{"formula": "HfSiCSn", "sg": "P3m1", "xc": "DFT-HSE06", "atomic volume [Å³ per atom]": 18.7}
{"formula": "LiMnO2", "sg": "P2/c", "xc": "DFT-HSE06", "atomic volume [Å³ per atom]": 9.2, "observed": "LiMnO2 (Pmmn): volume = 9.17 Å³/atom (diffraction)"}
{"formula": "Cd4S3Se", "sg": "Amm2", "xc": "DFT-r2SCAN", "atomic volume [Å³ per atom]": 26.2}
{"formula": "MgSc3N", "sg": "Pm-3m", "xc": "OFR2", "atomic volume [Å³ per atom]": 18.1}